Computed values

* Sr2FeRuO6 [I4/m]: r²SCAN+U heat of formation -2.29 eV atom⁻¹
* NaY3Zr2C4 [No. 166]: DFT-r2SCAN bulk elastic modulus 61 GPa
* CsZn4P3 [No. 123], gap: HSE06, wavelength: 589, thickness: 500: DFT-r2SCAN calculated Kane energy parameter of the lowest vertical band-to-band transition 0.06 eV
* CuVS2 [No. 186]: DFT-r2SCAN volume per atom 15.3 A^3/atom
* LaMnFeGe2 [No. 119]: DFT-r2SCAN heat of formation -0.53 eV atom⁻¹
* SrB2O3F2 [P63cm]: G0W0 from r²SCAN, before the exciton calculated E_g (G0W0, no excitonic correction) 10.86 eV
* Zr2Co3Sn2 [No. 115]: DFT-r2SCAN (remark: the magnetic order is undecided) maximum atomic magnetic moment μ_max 1.48 Bohr magnetons, magnetization 0.00 T, magnitude of the spin polarization at the Fermi level 0.0 %, energy of the lowest non-ferromagnetic order relative to the ferromagnetic state -1 meV per magnetic atom
* BGGS [No. 1], spin-unpolarized: r²SCAN+rVV10 mass density 3.90 g/cc, cohesive energy 4.20 eV atom⁻¹; vs measured: BaGa2GeS6 (trigonal, R3): density 3.902 g/cm³ (calculated from lattice parameters, X-ray)
* vacancy-ordered double perovskite rubidium hexachlorozirconate: r²SCAN+rVV10 net magnetization 0.00 μB/atom
* sodium peroxide [No. 189]: r²SCAN+rVV10 volume per atom 12.0 A^3/atom; vs measured: volume 12.40 Å³/atom (diffraction)
* CrVO3 [No. 155]: r²SCAN+U net magnetization 0.00 μB/atom
* RuV2O6 [No. 14]: DFT-r2SCAN maximum atomic magnetic moment μ_max 0.45 Bohr magnetons, magnetization 0.00 T, magnitude of the spin polarization at the Fermi level 84 %, energy of the lowest non-ferromagnetic order relative to the ferromagnetic state -82 meV per magnetic atom
* ditungsten boride [No. 62]: DFT-PBE net magnetization 0.00 μB/atom
* LiCr2F6 [C2/c]: the learned potential PET-OMATPES, at its own relaxed structure and not DFT's equilibrium volume predicted by a machine-learned interatomic potential 12.95 A^3/atom, E_f (MLIP energies, MLIP-relaxed geometries) -2.980 eV atom⁻¹, MLIP energy above competing phases (MLIP-relaxed structures) 82 meV/atom
* K2NbClF6 [Fmm2]: r²SCAN+rVV10 mass density 2.69 g/cc, decomposition energy (negative if stable) 30 meV/atom, cohesive energy 4.69 eV atom⁻¹
* SrMg2P2 [No. 139]: DFT-r2SCAN calculated direct band gap 1.72 eV
* TiMn2Fe4Ga6 [No. 71]: DFT-r2SCAN net magnetization 1.00 μB/atom
* TiSCl [No. 59]: r²SCAN+rVV10 mass density 3.22 g/cc, decomposition energy (negative if stable) 31 meV/atom, cohesive energy 4.89 eV atom⁻¹, D(E_F) 0.34 per eV per atom
* MgFeO2 [No. 2]: r²SCAN+U heat of formation -2.23 eV atom⁻¹
* OH2Br2Cl2 [Cm]: optB86b-vdW calculated band-gap energy 2.01 eV
* (As4S4)(NH3)2 [C2]: r²SCAN+D4 calculated band-gap energy 2.39 eV
* LiErO2 [I41/amd]: DFT-r2SCAN mass density 6.99 g/cc, decomposition energy (negative if stable) 16 meV/atom
* NaLa2PS2 [No. 164], compare: mixture: LDA against the same mixture energy above the competing phase assemblage in the local-density approximation 4 meV/atom
* BaBi3 [No. 221]: r²SCAN+rVV10 net magnetization 0.00 μB/atom
* AlSiO(OH)5 [No. 1]: r²SCAN+rVV10 heat of formation -1.90 eV atom⁻¹
* Mg2NiF7 [No. 2]: r²SCAN+U heat of formation -3.01 eV atom⁻¹
* Nb3Rh [No. 223]: DFT-r2SCAN net magnetization 0.00 μB/atom
* manganese dihydride [No. 225]: DFT-r2SCAN mass density 5.10 g/cc, decomposition energy (negative if stable) 13 meV/atom, cohesive energy 2.68 eV atom⁻¹, D(E_F) 0.37 per eV per atom
* potassium calcium bromide [No. 63]: r²SCAN+rVV10 volume per atom 31.4 A^3/atom
* TiZnSb [No. 129]: DFT-PBE mass density 6.63 g/cc, decomposition energy (negative if stable) 178 meV/atom, cohesive energy 3.19 eV atom⁻¹, D(E_F) 1.03 per eV per atom
* Fe8Rh3Al [No. 99]: DFT-r2SCAN net magnetization 2.06 μB/atom
* Ba2BiMnO6 [No. 225]: DFT-r2SCAN net magnetization 0.00 μB/atom